Computed values

At the DFT-LDA level, SrAgBi [P63mc, #186] (remark: without LO-TO splitting) shows a highest-frequency Γ mode without LO–TO splitting of 146 cm-1.
At the DFT-LDA level, rock-salt ScSe [Fm-3m] (+1.5% biaxial strain in the (110) plane, other dimensions held) (remark: without LO-TO splitting) shows a highest-frequency Γ mode without LO–TO splitting of 247 cm-1.
At the HSE12 level, HfMoNiSi2 [I-4m2, #119] (constrained to the HfCoNiSi2 lattice) (remark: without LO-TO splitting) shows a highest-frequency Γ mode without LO–TO splitting of 602 cm-1.
At the r2SCAN meta-GGA level, ordered In0.5Ga0.5As0.25P0.5Sb0.25 [P2, #3] ((100)-plane biaxial strain: +1%) (remark: without LO-TO splitting) shows a highest-frequency Γ mode without LO–TO splitting of 309 cm-1.
According to GGA-PBEsol, BaSr2S3 [P-3m1, #164] (remark: without LO-TO splitting) has a highest-frequency Γ mode without LO–TO splitting of 255 cm-1.
According to r2SCAN meta-GGA, SnGe6C [P3m1] (+0.75% uniaxial strain along [0001]) (remark: without LO-TO splitting) has a highest-frequency Γ mode without LO–TO splitting of 588 cm-1.
According to PET-MAD-S 1.6 (machine-learned potential), ordered Mo0.4W0.6N [P-6m2, #187] (remark: without LO-TO splitting) has a highest-frequency Γ mode without LO–TO splitting of 496 cm-1.
At the PET-MAD-S 1.6 (machine-learned potential) level, NiSn [P213, #198] (remark: without LO-TO splitting) shows a highest-frequency Γ mode without LO–TO splitting of 198 cm-1.
At the GGA-PBEsol level, In3Ga2AsSb4 [R3m] (remark: without LO-TO splitting) shows a highest-frequency Γ mode without LO–TO splitting of 234 cm-1.
At the GGA-PBEsol level, C15 TiCr2 ((001)-plane biaxial strain: -1.5%) (remark: without LO-TO splitting) shows a highest-frequency Γ mode without LO–TO splitting of 436 cm-1.
At the MACE-MPA-0 (machine-learned potential) level, ScTaN2O [Pmc21] (remark: without LO-TO splitting) shows a highest-frequency Γ mode without LO–TO splitting of 851 cm-1.
In the lab, BeSe (F-43m) shows a highest zone-centre phonon of 501 cm⁻¹ (film, Raman scattering). According to SOGGA11, B3 BeSe (5 GPa) (remark: without LO-TO splitting) has a highest-frequency Γ mode without LO–TO splitting of 550 cm-1.